DFT results

formula; symmetry; case; method; remark; ionisation energy [eV]; experiment
θ-aluminium oxide; -; (100) face, 17.4 Å slab; HSE06; -; 8.1; -
Al2PAs; R3m; (11-20) surface, 9.9 Å film; revTPSS; -; 5.6; -
AlAsBBi; R3m, #160; (11-20) face, 3.9 Å slab; HSE06@PBE; -; 5.3; -
In4SSe3; C2/m, #12; freestanding sheet, 2 layers thick; PBE+D3(BJ); -; 5.7; -
KCdCl3; Pnma; (010) surface, 4.1 Å film; HSE06; -; 8.5; -
MgCdSe2; R3m; (11-20) surface, 8.6 Å film; PBE; -; 6.0; -
romarchite (stannous oxide); -; freestanding sheet, 3 layers thick; LDA; -; 4.3; SnO (P4/nmm): ionisation energy 4.65 eV (film, p-type, measured in air, photoelectron spectroscopy in air)
CoIn2Na3O6; C2/m, #12; (010) face, 14.1 Å slab; HSE06; -; 5.6; -
wurtzite aluminium phosphide; P6_3mc, #186; (10-10) face, 10.0 Å slab; HSE06@PBE; -; 6.1; -
RbO; Immm; (100) surface, 6.2 Å film; PBE; -; 2.0; -
NaCl-type lutetium mononitride; -; (001) face, 7.1 Å slab; PBE; -; 3.3; -
AsB3PSb; P3m1, #156; (11-20) face, 6.8 Å slab; r2SCAN; -; 5.3; -
CdHgZnTe3; Imm2; (010) surface, 9.0 Å film; PBE; -; 5.0; -
bismuth selenoiodide (BiSeI); Pnma, #62; (010) face, 6.3 Å slab; LDA; -; 5.8; "BiSeI (Pnma): ionisation energy 6.3 eV (approximate; BiOI contamination observed on sample surface)"
sodium zinc antimonide (NaZnSb); P4/nmm, #129; (100) face, 11.0 Å slab; LDA; -; 3.5; -
AlAuTe2; P3m1, #156; (11-20) face, 6.6 Å slab; r2SCAN; -; 5.3; -
B1 sodium bromide; -; (110) face, 12.5 Å slab; HSE06@PBE; -; 6.8; -
Ga2SSe; P3m1, #156; freestanding sheet, 2 layers thick; LDA; doubtful; 5.4; -
In2O6W; P4_2/mnm, #136; (001) face, 9.6 Å slab; PBE; -; 4.9; -
GeO4Sn; I4_1md, #109; (110) face, 6.9 Å slab; PBE; -; 8.1; -
alpha-germanium monoselenide; Pnma, #62; freestanding sheet, 4 layers thick; LDA; -; 4.8; GeSe (orthorhombic layered, Pnma): ionisation energy 5.48 eV (XPS)
α-germanium monosulfide; -; freestanding sheet, 2 layers thick; rev-vdW-DF2; -; 5.1; GeS (orthorhombic layered, Pnma): ionisation energy 5.74 eV (XPS)
InAlN2; -; (11-20) film, about 8 Å thick (on the ordered crystal's own axes), with Ga for the outermost In; HSE06; -; 6.3; -
AlAsBiGa; R3m, #160; (11-20) face, 10.8 Å slab; PBE; -; 4.5; -
Ga3PAsSb; Imm2; (100) surface, 8.1 Å film; HSEsol; -; 5.1; -
Mg2S3Sn; P-3m1, #164; (10-10) face, 13.1 Å slab; WC; -; 4.2; -
SSeSn2; Amm2, #38; freestanding sheet, 4 layers thick; PBEsol; doubtful; 4.4; -
In5P3Sb2; Imm2, #44; (100) face, 4.3 Å slab; r2SCAN; -; 5.4; -
ZnSiN2; P3m1; (11-20) surface, 9.1 Å film; PBEsol; -; 5.2; -
HfS3Sn; Pnma, #62; (010) face, 3.7 Å slab; HSE06; -; 6.7; -
rhombohedral aluminium carbide; -; (11-20) face, 6.6 Å slab; B3LYP; -; 5.3; -
potassium hexafluorobromate (KBrF6); R-3, #148; (11-20) face, 11.3 Å slab; HSE06@PBE; -; 9.4; -